Na3SrYSe4 (P-43m) by PET-OMat-S (machine-learned potential) → shear modulus (Hill average) 8.85 GPa, Young's modulus (Hill average) 24.19 GPa, elastic constant C11 43.05 GPa, elastic constant C12 24.02 GPa, elastic constant C44 8.43 GPa, Poisson's ratio (Hill average) 0.367
Al6PAs3Sb2 (Cm) by PBE (remark: doubtful) → hole mass (harmonic mean over directions) 0.355 m_e
ilmenite-type MnSnO3 (R-3), -1.5% biaxial strain in the (0001) plane by PBEsol → largest spin moment on one atom 3.986 μB, energy relative to the unstrained cell 4.981 meV/atom, mean in-plane stress, positive in tension -4.477 GPa
Ga2PAs (P3m1) by revPBE → volume 23.1 Å³ per atom
zinc-blende SiGe by PBE (remark: without LO-TO splitting) → top optical phonon 399 cm⁻¹ [expt.: Si0.5Ge0.5 (diamond-type random alloy, Fd-3m): highest zone-centre phonon = 490 cm⁻¹ (film, 300 K, Raman scattering)]
Na2CaNiF7 (Ima2) by PBE+U → largest spin moment on one atom 2.340 μB
hcp Mg (P63/mmc), at 2 GPa by RPBE+D3 → volume 22.1 Å³ per atom [expt.: Mg (P63/mmc) at ambient pressure: volume = 23.24 Å³/atom (diffraction)]
NaAg2BiS4 (I-42m) by LDA (remark: doubtful) → lattice constant c 10.44 Å
YGaN2 (R-3m) by PBEsol → elastic Debye temperature 392.3 K
NbTa2O6 (P-3m1), +2.4% biaxial strain in the (0001) plane by WC → density of states within about 0.2 eV of the Fermi level 0.486 states/eV per atom
brookite TiO2 (Pbca), -3% uniaxial strain along [001], other dimensions held by PBE → mean distance to the nearest neighbour 1.880 Å, shortest distance from O to its first shell of neighbours 1.859 Å, longest distance from O to its first shell of neighbours 2.047 Å
WTe2, nanosheet, -0.8% biaxial strain in its plane by PBEsol → theoretical band gap 1.25 eV
YSc2Al2N5 (Cm) by r2SCAN → theoretical smallest direct gap 1.869 eV
Pd2Pt2GeSi3 (Pm) by PBE → mean distance from the Pt site to its 10 nearest neighbours 2.702 Å
1T-SnSe2 (P-3m1), +2% biaxial strain in the (0001) plane by HSE06+D3(BJ) → theoretical band gap 0.78 eV [expt.: SnSe2 (P-3m1): band gap = 1.0 eV (n-type)]
InGa4P4Sb (R3m), +1% uniaxial strain along [0001] by r2SCAN → energy relative to the unstrained cell 1.008 meV/atom, uniaxial stress, positive in tension 1.430 GPa
layered Cs3Sb2I9 by PBE+D4 → energy of formation -1.24 eV per atom
CdSnO2 (P4/nmm) by PBE+D3(BJ) → volume 16.2 Å³ per atom
Al4P3As (Pmm2) by GFN1-xTB (tight binding) → bulk modulus 70 GPa
Pb3Ge13 (P3m1), at 1 GPa by PBE → change in volume -2.013 %
B4N3P (P-6m2) by PBE+D3 → theoretical smallest direct gap 0.286 eV
rock-salt HgTe by PBEsol → elastic constant C44 14.80 GPa, Poisson's ratio (Hill average) 0.352, longitudinal speed of sound in a polycrystal 2.924 km/s, transverse speed of sound in a polycrystal 1.397 km/s, elastic Debye temperature 155.7 K [expt.: HgTe (F-43m): Poisson's ratio = 0.35 (290 K, Hill average from single-crystal stiffnesses), longitudinal speed of sound = 2.76 km/s (298 K), Debye temperature = 141 K (from elastic constants, from ultrasonic elastic constants)]
wurtzite AlN (P63mc) by MACE-MPA-0+D3(BJ) (machine-learned potential) → volume 10.4 Å³ per atom [expt.: volume = 10.43 Å³/atom (diffraction)]
Sc4InBN6 (Cm) by PET-OMAD-S (machine-learned potential) → volume 11.2 Å³ per atom
GaAl2BP4 (Cm) by PBEsol → energy of formation -0.31 eV per atom
SmLa (P4/mmm) by PBEsol → volume 33.1 Å³ per atom
CoCuAl5 (Cm) by PBEsol → energy of formation -0.21 eV per atom
MoWO6 (P4mm), +2.25% biaxial strain in the (001) plane by HSE06@PBE → theoretical smallest direct gap 1.762 eV
HfTiCl6 (P312), at 3 GPa by r2SCAN → net moment 0.25 μB per atom
HfTiGe2O8 (Immm) by B3LYP → theoretical band gap 3.34 eV
NaVO2 (R-3m), +1.5% biaxial strain in the (001) plane by PBEsol (remark: not the ground state; without LO-TO splitting) → top optical phonon 501 cm⁻¹
HgAl5 (P-6m2), on the lattice of HgGa5 by r²SCAN+D4 → density of states within about 0.2 eV of the Fermi level 0.443 states/eV per atom